With r²SCAN, we obtain for rock-salt ZrN a compression modulus of 264 GPa. When it is measured, the bulk modulus is 248 GPa.